DFT results

At the r²SCAN level, ZrNb2MoN4 (P3m1) shows a formation energy of -1.08 eV per atom. At the r²SCAN+rVV10 level, CoCl₂ (P3̄m1, #164) shows a lowest zone-center optical phonon frequency (negative if imaginary) of 167.3 cm-1. At the AM05 level, AgAlS₂ (P3m1, #156) shows a volume of 17.9 Å^3/atom. Measurements on AgAlS2 (P3m1) find a volume of 18.14 Å³/atom (diffraction). According to GFN1-xTB (tight binding), CoNi2Si6 (I4/mmm) (at 4.5 GPa) has a volume of 13.9 Å^3/atom. According to SevenNet-l3i5+D3(BJ) (machine-learned potential), InGaY₂N₄ (P4̄2m, #111) (remark: without LO-TO splitting) has a maximum zone-center phonon frequency (no LO-TO splitting) of 607 cm-1. According to LAK, RbHg4As3 (P4/mmm) has a density of states N(E) averaged over approximately EF ± 0.2 eV of 0.332 states/eV per atom. According to DFT-LDA, InGa₃Te₂Se₂ (P3m1, #156) (at 4 GPa) has a volume of 25.1 Å^3/atom. According to WC, ordered Sc₀.₅In₀.₅N (P3̄m1, #164) (remark: doubtful: it includes the strain energy of another functional's geometry) has a formation energy of -0.93 eV per atom. According to MACE-MPA-0 (machine-learned potential), Ti₇Cu₃Al₄ (P4mm, #99) has a compression modulus of 124 GPa. At the r²SCAN level, ordered ZnSe₀.₈Te₀.₂ (I4̄m2, #119) shows a me* of 0.12 m0. At the DFT-LDA level, zinc-blende SiGe (F-43m) (remark: doubtful: the k-points may have missed a band edge, or a crossing of bands) shows a me* of 0.27 m0. According to CHGNet 0.3.0 (machine-learned potential), α-LiBi (at 2 GPa) has a lowest zone-center optical phonon frequency (negative if imaginary) of 136.4 cm-1. At the GGA-PBE level, C15 ScCo₂ shows a formation energy of -0.36 eV per atom. When ScCo2 (Fd-3m) is measured, the formation enthalpy is -97.5 kJ/mol (give or take 0.022, by direct synthesis calorimetry). According to PET-MAD-S 1.6 (machine-learned potential), Ba2TiSi2O8 (P4bm) (-1.5% biaxial strain in the (100) plane) has a volume of 14.4 Å^3/atom. In the lab, unstrained Ba2TiSi2O8 (P4bm) shows a volume of 14.54 Å³/atom (diffraction). According to SevenNet-l3i5 (machine-learned potential), RbKZn₂F₆ (Fm3̄m, #225) has a formation energy of -2.59 eV per atom. At the rVV10 level, Ge₂As₂Te₅ (P3̄m1, #164) (-1.2% biaxial strain in the (0001) plane) shows a lowest zone-center optical phonon frequency (negative if imaginary) of -66.74 cm-1. According to r²SCAN+D3(BJ), Nb₂WMoS₈ (P3m1, #156) (+1% biaxial strain in the (0001) plane) has an energy relative to the unstrained structure of 2.830 meV atom⁻¹ and an average in-plane stress (tensile positive) of 2.680 GPa. According to WC, B11 TiCu (+1% biaxial strain in the (100) plane) (remark: doubtful: it includes the strain energy of another functional's geometry) has an energy relative to the unstrained structure of 1.632 meV atom⁻¹. At the GGA-PBE level, Mg₂GeCuO₄ (R3m, #160) shows a volume of 10.6 Å^3/atom. According to revPBE+D3(BJ), InPbS2 (P4/mmm) has a volume of 24.0 Å^3/atom. According to MACE-MPA-0 (machine-learned potential), VTiC₂ (P6̄m2, #187) has a formation energy of -0.64 eV per atom. At the rigid-ion Morse (force field) level, Ca₂TiSiO₆ (P4/mmm, #123) shows an elastic stiffness coefficient c44 of 151.5 GPa. At the MEAM (force field) level, AlN (F-43m) (-1.6% biaxial strain in the (001) plane) shows an energy relative to the unstrained structure of 3.423 meV atom⁻¹ and an average in-plane stress (tensile positive) of -3.421 GPa. At the r²SCAN level, SnZnHgTe₃ (Imm2, #44) shows a calculated Eg (direct) of 0.840 eV.